{"compound": "ZnGeN2", "space_group": "I-42d", "method": "r2SCAN meta-GGA", "cell volume per atom [Å³ per atom]": 11.3, "experiment": "ZnGeN2 (Pna21): volume = 11.40 Å³/atom (diffraction)"}
{"compound": "Hf2ScN3", "space_group": "I4/mmm", "system": "spin-orbit: if heavy", "method": "the bands' velocities (r2SCAN, with PBEsol's spin-orbit correction)", "ħω_p (r2SCAN, incl. any SOC correction) [eV]": 7.00}
{"compound": "ordered PtSe0.5S0.5", "space_group": "P-4m2", "method": "r2SCAN meta-GGA", "bulk modulus B0 [GPa]": 130}
{"compound": "Be2W", "space_group": "I4/mmm", "method": "r2SCAN meta-GGA", "heat of formation [eV/atom]": 0.12}
{"compound": "tetragonal plumbous oxide", "method": "r2SCAN+rVV10", "conduction-band density of states effective mass [m_e]": 0.53, "DOS effective mass md* for holes [m_e]": 4.23, "smallest splitting between the lowest and next conduction bands near the conduction band minimum [eV]": 0.00, "m*e along the lightest axis [m_e]": 0.31, "largest principal value of the conduction-band effective mass tensor [m_e]": 0.41, "splitting between the spin-up and spin-down conduction band minima [eV]": 0.00}
{"compound": "AuY4N3", "space_group": "R-3m", "method": "GGA-PBEsol", "bulk modulus B0 [GPa]": 132}
{"compound": "Ir4Li5H", "space_group": "P6_3/mmc", "method": "r2SCAN+rVV10", "ħω_p,max − ħω_p,min [eV]": 8.22}
{"compound": "silicon chloride trifluoride (SiClF3)", "space_group": "R3m", "method": "the Bethe-Salpeter equation for an X-ray absorption spectrum (on r2SCAN's bands)", "BSE-calculated cross-section σ at the first peak of the chlorine K-edge NEXAFS spectrum [Mb]": 0.26}
{"compound": "AlTlSe2", "space_group": "I4/mcm", "method": "r2SCAN+rVV10", "heat of formation [eV/atom]": -0.88}
{"compound": "HfLuCN", "space_group": "P4/mmm", "method": "r2SCAN meta-GGA", "cell volume per atom [Å³ per atom]": 12.8}
{"compound": "NaGaTe2", "space_group": "Pna21", "method": "r2SCAN meta-GGA", "G [GPa]": 8, "Young's modulus [GPa]": 20}
{"compound": "ordered Sr0.5Ca0.5TaNbO6", "space_group": "P2/c", "method": "r2SCANh", "computed smallest direct gap [eV]": 5.09, "computed E_gap with SO coupling [eV]": 5.07, "theoretical density [g/cm³]": 6.19, "ΔE vs. competing phases [meV/atom]": 23}
{"compound": "PdNa2C2", "space_group": "P-3m1", "method": "r2SCAN meta-GGA", "heat of formation [eV/atom]": -0.03}
{"compound": "Ir6Ta7B8", "space_group": "P6/m", "method": "r2SCAN meta-GGA", "computed band-gap energy [eV]": 0.00}
{"compound": "Bi2SnNa3", "space_group": "Pmma", "method": "r2SCAN+rVV10", "heat of formation [eV/atom]": -0.33}
{"compound": "Co5TiHf4NaSb4Te2", "space_group": "P3m1", "method": "r2SCAN meta-GGA", "theoretical density [g/cm³]": 9.06, "cohesive energy [eV/atom]": 4.80}